MoCrC₂ [P3̄m1], neutral V_Mo, 36-atom cell, chemical potentials of the pure elements; PET-OMat-S (machine-learned potential); formation enthalpy: 4.36 eV
Cd2As3P [C2]; GGA-PBEsol (remark: doubtful); directionally averaged hole effective mass (harmonic mean): 0.182 m_0
B₅N₃As₂ [R3m], neutral B_As (site 2 of 2), cell size N_atoms = 40; AM05; electronic density of states near the Fermi level (within about 0.4 eV): 0.057 states/eV per atom
layered Li₂MnO₃ [C2/m]; PBE0; theoretical widest gap in the density of states around EF: 4.720 eV; theoretical HOMO-LUMO gap: 4.720 eV; largest on-site spin moment: 2.915 μ_B; vs measured: optical gap = 2.03 eV (roughly, at an unstated temperature, from the optical absorption edge), ordered moment = 2.29 μB (for Mn, roughly, at 10 K, by neutron diffraction, on a single crystal)
BiSbS3 [C2/m]; PBE+D3(BJ); lattice parameter a: 14.21 Å; lattice parameter b: 3.841 Å; c-axis lattice parameter: 8.825 Å; ρ: 5.896 g/cc; average nearest-neighbor distance: 2.569 Å; β angle of the conventional unit cell: 93.62 °
MgSnCTe, thin (112̄0)-oriented layer, film thickness ~8 Å, plane indexed on the ordered lattice, Se replacing the outermost Te atoms; revPBE+D3(BJ); IP: 4.40 eV
GeBi₂Te₄ [R3m], two-dimensional (2D) nanosheet, layer number N = 1; LDA; energy of cleavage: 0.33 J/m2
Mg₃Cu₅ [Amm2]; PET-MAD-S 1.6 (machine-learned potential); lowest zone-center optical phonon frequency (negative if imaginary): 96.47 1/cm